First-principles data

Compound  Space group  System  Functional  Volume [Å³/atom]  experimental value
GeSSe  P3m1  -1.6% biaxial strain in the (0001) plane  PBE+D3  21.3  -
anti-CdCl2-type dicesium oxide  R-3m  under biaxial strain of -1.2% in the (0001) plane  r2SCAN  33.9  unstrained Cs2O (R-3m): volume = 33.10 Å³/atom (diffraction)
Co3Cu  P-6m2  -  SevenNet-0 (machine-learned potential)  11.1  -
CuCdScO3  P3m1  -  r2SCAN  11.8  -
PbAl2ZrO6  Imm2  under biaxial strain of -1.5% in the (010) plane  SevenNet-l3i5 (machine-learned potential)  10.7  -
Al3PAsSb  P3m1  under biaxial strain of -3% in the (0001) plane  PBEsol  22.9  -
TiPtSi  F-43m  under biaxial strain of -1.6% in the (001) plane  PBE  16.9  -
HgZnS2  P3m1  -  PBEsol  22.2  -